Mg2HfZrO6 (P4/mmm, no. 123) by DFT (r2SCAN) (remark: doubtful) → hole mass (harmonic mean over directions) 1.597 m_e
Sb3N5 (Cmcm, no. 63), +1.2% uniaxial strain along [001] by DFT-PBEsol → volume 14 Å³/atom
3C-SiC, +1% uniaxial strain along [110] by HSE06@PBE → calculated band gap 2.2 eV [measured: unstrained SiC (3C, F-43m): band gap = 2.23 eV]
CuCo2S4 (Fd-3m) by DFT-PBE → volume 15 Å³/atom [measured: volume = 15.14 Å³/atom (diffraction)]
HfNbO4 (C2/m, no. 12) by DFT (r2SCAN) → volume 14 Å³/atom
Mn2STe (P3m1, no. 156), on the lattice of Cd2STe by PW91 → magnetic moment 2.5 μB/atom
Hf2MoNbO8 (Amm2) by PW91 → density of states within about 0.4 eV of the Fermi level 0.308 states/eV per atom, spin polarisation near the Fermi level -27.75 %, largest spin moment on one atom 1.373 μB
ScGaO3 (R3c, no. 161) by MS2 → volume 11 Å³/atom